Computed values

Q: What does r²SCAN+rVV10 give for GeSe in R-3m, rhombohedral (on the lattice of GeTe)?
A: The avg. NN distance rNN is 2.636 Å and the Se-site bond length averaged over the 3 nearest neighbours is 2.636 Å.

Task: estimate the HSE06 result for CoBr3 in C2/m, monoclinic.
Answer: computed Eg^dir 2.625 eV

Q: What does r2SCAN give for BaSnO2 in Pmmn, orthorhombic?
A: The V/N is 24 Å³/atom.

Q: What does r²SCAN-L give for ZrV3C4 in Pm-3m, cubic?
A: The computed band gap is 0.0 eV.

Q: What does r2SCAN give for RuO2 in Pa-3, cubic?
A: The density of states within about 0.4 eV of the Fermi energy is 0.509 states/eV per atom.

Q: What does HSE06 give for rock-salt PbTe in Fm-3m, cubic (+2.25% uniaxial strain along [110])?
A: The computed band gap is 1.0 eV.
In experiments on unstrained PbTe (Fm-3m), the band gap is 0.29 eV (powder, diffuse reflectance).

Task: estimate the PET-MAD-S 1.6 (machine-learned potential) result for In3PSb2 in I-4m2.
Answer: lowest optical-branch frequency at the BZ center (negative for an imaginary mode) 42.67 cm^-1, average lattice thermal conductivity at 300 K 11.22 W/m·K, 300 K lattice thermal conductivity (LTC) transverse to the c axis 12.33 W/m·K, lattice thermal conductivity in the c direction at 300 K 8.992 W/m·K and average κL at 300 K (isotopically pure) 11.27 W/m·K

Task: estimate the PBEsol result for ordered CdTe0.75Se0.25 in P-43m, cubic.
Answer: hole conductivity effective mass (directional harmonic mean) 0.121 m_e, polycrystalline shear modulus in the Voigt-Reuss-Hill approximation 14.19 GPa, VRH Young's modulus 38.45 GPa, largest normal-mode wavenumber at the simulation cell's Brillouin-zone center 165.6 cm^-1, ΔH_mix relative to CdTe (F-43m) and CdSe (F-43m) 10.30 meV atom⁻¹ and Poisson's ratio from the Hill-averaged bulk and shear moduli 0.354

Q: What does revPBE0+SOC give for MgZrF6 in R-3, rhombohedral?
A: The computed Eg^dir is 9.945 eV.

Q: What does PBEsol give for Pd3Sn2S2 in R-3m?
A: The density of states within about 0.2 eV of the Fermi energy is 0.448 states/eV per atom, the polycrystalline shear modulus in the Voigt-Reuss-Hill approximation is 25.23 GPa, the VRH Young's modulus is 68.39 GPa, the second-order elastic constant C11 is 95.82 GPa, the second-order elastic constant C12 is 59.67 GPa and the second-order elastic constant C13 is 63.11 GPa.

Task: estimate the r²SCAN+rVV10 result for CoIr5 in P4/mmm.
Answer: density of states within about 0.2 eV of the Fermi energy 0.972 states/eV per atom, near-EF spin polarization -7.35 % and largest atomic spin magnetic moment 1.858 μ_B

Task: estimate the r²SCAN+D3(BJ) result for ZnPSeS2 in C2/m, monoclinic.
Answer: average electron effective mass 0.27 m_e

Task: estimate the r2SCAN result for ZnV2O6 in Amm2, orthorhombic (+2% biaxial strain in the (001) plane, other dimensions held) (remark: without LO-TO splitting).
Answer: highest-frequency Γ mode without LO–TO splitting 1080 cm^-1
Measurements on unstrained ZnV2O6 (C2/m) find a highest zone-centre phonon of 914 cm⁻¹ (powder, Raman).

Task: estimate the PET-OMat-S (machine-learned potential) result for Sn6STe5 in P-3m1, trigonal (-1.5% biaxial strain in the (10-10) plane).
Answer: E(ε) − E(0) 2.202 meV atom⁻¹ and half-trace of the in-plane stress tensor (compression negative) -0.783 GPa

Task: estimate the OFR2 result for SrTiPt2 in Cmmm, orthorhombic.
Answer: density of states within about 0.4 eV of the Fermi energy 0.639 states/eV per atom

Q: What does PET-OMat-S+D3(BJ) (machine-learned potential) give for MgHgZn2Se4 in I-42m?
A: The polycrystalline shear modulus in the Voigt-Reuss-Hill approximation is 19.53 GPa, the VRH Young's modulus is 52.34 GPa, the second-order elastic constant C11 is 68.23 GPa, the second-order elastic constant C12 is 46.47 GPa, the second-order elastic constant C13 is 47.14 GPa and the second-order elastic constant C33 is 74.36 GPa.